When BPO4 (boron phosphate) (I222, no. 23) (uniaxially strained by +3% along [100], zero transverse strain) is calculated with PBE+D3(BJ), the calculated bandgap is 5.57 eV.

We ran PBE on SrCaHf2O6 (Pmm2, no. 25) and found that its calculated bandgap is 3.95 eV.

When BiSb (bismuth antimonide) (P2/m, no. 10) (sheared by +1.5% between the [001] and [010] axes) is calculated with PBEsol, the calculated bandgap is 0.00 eV.

We ran LDA on Mg3Al2N4 (C2/c, no. 15) and found that its calculated bandgap is 2.89 eV.

We ran HSE06@PBE on Na3HF2 (C2/m) (-1.6% uniaxial strain along [100]) and found that its calculated bandgap is 5.36 eV.

We ran HSE06@PBE on NaLaZr2O6 (Pmma, no. 51) (Pmma ordering, 67% unlike pairs) and found that its calculated bandgap is 5.54 eV.

We ran PBE on BaSrHf2O6 (P4/mmm, no. 123) and found that its calculated bandgap is 3.67 eV.

When Li2CuN (P3m1, no. 156) (uniaxially strained by +3% along [11-20]) is calculated with PBE, the calculated bandgap is 0.00 eV.

When ordered GaP0.25As0.75 (R3m, no. 160) ((0001) plane strained biaxially by -0.5%) is calculated with PBEsol+D3(BJ), the calculated bandgap is 0.39 eV. As measured, GaP0.25As0.75 (alloy, F-43m) has a band gap of 1.72 eV (film, photoluminescence).

When M-type lutetium tantalate (C2/c, no. 15) ((010) plane strained biaxially by -1.5%) is calculated with AM05, the calculated bandgap is 3.87 eV.

We ran r2SCAN on TiNbRu4Al2 (P4/mmm, no. 123) (ε_biax = +2% in the (001) plane, all other strains zero) and found that its calculated bandgap is 0.00 eV.

When ZnCd2S2Se (P3m1, no. 156) is calculated with r2SCAN, the calculated bandgap is 1.66 eV.